| Formula | Space group | experimental value | Theory | Volume per atom [Å^3/atom] |
|---|---|---|---|---|
| eta-AuSn4 | Ccce | AuSn4 (Aea2): volume = 24.84 Å³/atom (diffraction) | optB88-vdW | 28 |
| tetragonal Lu2SbO2 | I4/mmm | - | MACE-MPA-0 (machine-learned potential) | 18 |